Simulation summary

Calculations on hexagonal-diamond germanium (+2.4% biaxial strain in the (0001) plane) with Tersoff (force field) yield a lowest optical phonon at the zone centre (negative if imaginary) of 105.3 cm⁻¹.
With DFT (PBEsol), we obtain for cesium strontium chloride (#8) (remark: doubtful) a longest distance from Cs to its first shell of neighbours of 4.330 Å.
With LDA (VWN), we obtain for CoVAs2 (cobalt vanadium arsenide) (#31) a net magnetic moment of 0.36 μB per atom.
With r2SCAN meta-GGA, we obtain for HfZr3O8 (hafnium zirconium oxide) (#21) (+0.75% biaxial strain in the (001) plane) (remark: doubtful) a hole mass (harmonic mean over directions) of 1.236 m_e.
With DFT-LDA, we obtain for Ge4TeS3Se4 (P3m1) (remark: doubtful: it includes the strain energy of another functional's geometry) a formation energy of -0.19 eV per atom.
With DFT (PBEsol), we obtain for Ge1 Mo1 S3 (#11) a mean distance from the Ge site to its 6 nearest neighbours of 2.591 Å.
With DFT (PBE), we obtain for TaNbO5 (tantalum niobium oxide) (#10) (+2.25% biaxial strain in the (001) plane) (remark: doubtful) a hole mass (harmonic mean over directions) of 6.155 m_e.
Calculations on Mo6PtAl (Pm-3) (-1.6% biaxial strain in the (110) plane) with EAM (force field) yield an energy relative to the unstrained cell of 9.896 meV/atom and a mean in-plane stress, positive in tension of -6.152 GPa.
Calculations on InGaO3 (Cm) with DFT (PBE) yield a shortest distance from Ga to its first shell of neighbours of 1.900 Å and a longest distance from Ga to its first shell of neighbours of 2.124 Å.
Calculations on MnNi3 intermetallic (#221) with DFT-LDA yield a net magnetic moment of 1.03 μB per atom. As measured, MnNi3 (Pm-3m) has a saturation moment per atom of 1.1 μB (Cu3Au(L1_2) type, ordered, extrapolated to 0 K, highest reported value).
Calculations on TiNbSi2 (titanium niobium silicide) (#47) (-3% uniaxial strain along [010]) with DFT-LDA yield a volume of 14.5 Å³ per atom.
With DFT-LDA, we obtain for CoCuAl2 intermetallic (#123) a formation energy of -0.45 eV per atom.
With revPBE, we obtain for PtNiAl3 intermetallic (#156) a density of states within about 0.2 eV of the Fermi level of 0.213 states/eV per atom.
With DFT (PBE), we obtain for InGaN2 (indium gallium nitride) (#160) (remark: doubtful: the gap is so narrow that the bands may be crossed or inverted) a calculated band gap of 0.05 eV. Measurements on In0.5Ga0.5N (alloy, wurtzite, P63mc) find a band gap of 1.75 eV (film, 295 K, optical absorption).
Calculations on In2GaP3 (Cm) (P1 order) with PBE0 (remark: doubtful: it includes the strain energy of another functional's geometry) yield an energy relative to the Imm2 order of 7.934 meV/atom.
With DFT (PBE), we obtain for strontium aluminum tantalate (#123) a calculated band gap of 1.14 eV.
Calculations on C2 Hf1 Si1 (#186) (+1.5% biaxial strain in the (10-10) plane, other dimensions held) with DFT (PBEsol) (remark: doubtful) yield a static dielectric constant of 19.1.
Calculations on TiTaCoAl intermetallic (#47) with DFT (PBE) yield a density of states within about 0.2 eV of the Fermi level of 1.036 states/eV per atom and a mean Fermi velocity of 3.341 10⁵ m/s.
With PET-OMAD-S (machine-learned potential), we obtain for wurtzite ZnS (P63mc) (started as wurtzite) a volume of 19.2 Å³ per atom. Experiment gives ZnS (P63mc) a volume of 19.81 Å³/atom (diffraction).
With DFT (PBE), we obtain for Al1 As2 Ga5 P4 (#156) (-1.6% uniaxial strain along [11-20]) (remark: doubtful) a mean electron effective mass of 0.22 electron masses.
With DFT (PBEsol), we obtain for anatase (titanium dioxide) a lowest optical phonon at the zone centre (negative if imaginary) of 139.4 cm⁻¹, a mean electronic relative permittivity of 6.716, a long-wavelength refractive index (mean over directions) of 2.591 and a birefringence (extraordinary less ordinary index) of -0.113. Experiment gives it an electronic permittivity of 6.25 (anatase, at 600 nm), a refractive index of 2.55 (anatase, visible) and a size of the birefringence of 0.0732 (anatase, at 589 nm, 298 K).
With DFT (PBEsol), we obtain for NbC (P63/mmc) (on the lattice of NbN) (remark: doubtful) a mean Fermi velocity of 4.438 10⁵ m/s.
Calculations on Ge2 Mg1 O5 Sn1 (#156) with rev-vdW-DF2 yield a density of 4.544 g/cm³, a mean distance to the nearest neighbour of 2.038 Å, a lattice constant a of 3.220 Å, a lattice constant c of 14.99 Å and a mean distance from the Mg site to its 3 nearest neighbours of 1.863 Å.
Calculations on BaSr2Zr3O9 (barium strontium zirconium oxide) (#123) with DFT (PBEsol) yield a volume of 14.3 Å³ per atom.